Simulation summary

At the PBEsol level, the NbMo(110) surface (Fd-3m, no. 227) (9.0 Å film) shows a work function Φ of 4.50 eV.
At the PBEsol+D3(BJ) level, the Au(0001) surface (R-3m, no. 166) (21.4 Å film) shows a density of states within about 0.2 eV of the Fermi energy of 0.313 states/eV per atom.
At the r²SCAN+D3(BJ)-ATM level, a neutral Sr-on-Ba antisite defect in BaSrSi (Pnma, no. 62) (24-atom cell, from the pure elements) shows an energy of formation of 0.07 eV.
According to r²SCAN+rVV10, a neutral Fe-on-Al antisite defect in MnFeAl$_2$ (Fm-3m, no. 225) (32-atom cell) (remark: doubtful) has a net magnetic moment of the simulation cell (spin only) of 46.2 Bohr magnetons.
At the HSE06 level, the Sc$_3$AuO$_6$(100) surface (P-1, no. 2) (6.4 Å film) shows a mean distance to the closest neighbouring atom of 1.965 angstrom, a film thickness (nucleus to nucleus) of 5.873 angstrom and a closest atom–atom distance of 1.893 angstrom.
According to HISS+SOC, Nb$_3$V$_2$Tl (Cmmm, no. 65) has a volume of 17.0 Å^3/atom.
At the HISS level, the (110) surface of Co2Pt2Cu (Imm2) (6.4 Å film) (remark: doubtful: the run may have ended in a false, metastable or unconverged electronic or spin state) shows a net spin moment of 1.03 μB/atom.
At the optB88-vdW level, TaNb$_2$Al (P4/mmm, no. 123) shows a density of states within about 0.4 eV of the Fermi energy of 0.724 states/eV per atom.
At the r2SCAN level, Y$_6$Ag$_6$Al$_{15}$Ge (P1, no. 1) shows a density of states within about 0.4 eV of the Fermi energy of 0.361 states/eV per atom.
At the r²SCAN+D4 level, the CaBe$_2$N$_2$(100) surface (I4/mcm, no. 140) (5.5 Å film) shows a surface energy per unit area of 2.50 J m⁻².
According to r²SCAN+D3(BJ)-ATM+SOC, Te substituting for Sb in Al6PAs4Sb (Pm) (1 in 4) has a calculated largest eigenvalue gap in the neighborhood of the Fermi level of 1.314 eV and a calculated ε(lowest unoccupied) − ε(highest occupied) of 0.000 eV.
According to r2SCAN, the (100) surface of Pt8PdAl2 (C2/m) (13.3 Å film) has a density of states within about 0.2 eV of the Fermi energy of 0.684 states/eV per atom.
According to SG4, the Au$_2$Cu$_2$Sn(100) surface (P4/mbm, no. 127) (10.4 Å film) (remark: doubtful: it includes the strain energy of another functional's geometry) has a surface energy per unit area of 1.19 J m⁻².
At the PET-OMat-S (machine-learned potential) level, YMoN$_3$ (Ama2, no. 40) (remark: without LO-TO splitting) shows a top zone-centre optical mode of 894 cm-1.
At the HSE06 level, Al substituting for Ge in Hf3Ru4Ge (Pmmm) (1 in 4) shows a density of states within about 0.4 eV of the Fermi energy of 0.119 states/eV per atom.
At the r2SCAN level, N substituting for O in AlNbO4 (F-43m) (1 in 16) shows a net magnetic moment of the simulation cell (spin only) of 1 Bohr magnetons.
At the PBEsol level, Sc$_3$Au$_2$Ga$_4$ (C2/m, no. 12) (remark: without LO-TO splitting) shows a top zone-centre optical mode of 248 cm-1.
At the HSE06 level, a neutral Sb-on-As antisite defect in In$_4$N$_2$AsSb (Pmm2, no. 25) (32-atom cell) shows a density of states within about 0.4 eV of the Fermi energy of 0.158 states/eV per atom.
At the MVS level, the Y$_5$Bi$_4$S(001) surface (I4/m, no. 87) (9.2 Å film) shows a calculated band-gap energy of 0.00 eV.
According to r2SCAN, a neutral La-on-Pt antisite defect (4-fold site) in La$_2$Pt$_3$InGe$_4$ (P-4m2, no. 115) (30-atom cell) has an average outward displacement of the defect's nearest neighbors of 0.213 angstrom and a greatest distance moved by any host atom of 0.234 angstrom.
According to mBEEF, the FrCdP(100) surface (P4/nmm, no. 129) (11.2 Å film) (remark: doubtful: it includes the strain energy of another functional's geometry) has a surface energy per unit area of 0.34 J m⁻².
At the r²SCAN+D3(BJ) level, a neutral missing As atom (8-fold site) in Ca$_2$CdAs$_2$ (Cmc2$_1$, no. 36) (30-atom cell) shows a calculated largest eigenvalue gap in the neighborhood of the Fermi level of 0.642 eV and a calculated ε(lowest unoccupied) − ε(highest occupied) of 0.216 eV. When undoped Ca2CdAs2 (Cmc21) is measured, the band gap is 1.0 eV (UV/vis absorption).
At the PBEsol level, a neutral missing Sb atom (5-fold site) in Sr$_2$IrRh$_4$Sb$_3$ (P-4m2, no. 115) (30-atom cell) shows a density of states within about 0.4 eV of the Fermi energy of 0.695 states/eV per atom.
At the MS-PBEl level, Sc substituting for Ti in TiPd2Au4 (C2/m) (1 in 4) shows a density of states within about 0.4 eV of the Fermi energy of 0.487 states/eV per atom.
According to PBEsol, a neutral Fe-on-Ir antisite defect (site 3 of 7) in Fe$_3$Ir$_{13}$ (Amm2, no. 38) (32-atom cell, Ir-rich) has an energy of formation of 0.14 eV.
At the WC level, the Ag$_5$Al(10-10) surface (P-62m, no. 189) (17.1 Å film) (remark: doubtful: it includes the strain energy of another functional's geometry) shows a surface energy per unit area of 1.18 J m⁻².
According to PBEsol, Sc$_4$Cu$_3$AuGa$_4$ (Pm, no. 6) has an enthalpy of formation of -0.60 eV per atom.
At the PBEsol level, Y8GaGe3Te4 (R-3m) shows a density of states within about 0.4 eV of the Fermi energy of 0.434 states/eV per atom.
At the PET-MAD-S 1.6 (machine-learned potential) level, Ta$_2$W$_2$C$_3$Si (C2/m, no. 12) shows an enthalpy of formation of -0.08 eV per atom.
At the r2SCAN level, the ordered Sn$_{0.5}$Si$_2$Ge$_{1.5}$C(100) surface (Imm2, no. 44) (7.0 Å film) shows an E$_{vac}$ − E$_{VBM}$ of 4.87 eV.
At the PET-OMat-S (machine-learned potential) level, a neutral missing Rh atom (site 2 of 3) in W$_3$Rh$_5$ (Amm2, no. 38) (32-atom cell, W-rich) shows an energy of formation of 2.65 eV.
According to r2SCAN, the (001) surface of PbF3 (Fm-3m) (18.0 Å film) has an E$_{vac}$ − E$_{VBM}$ of 8.49 eV.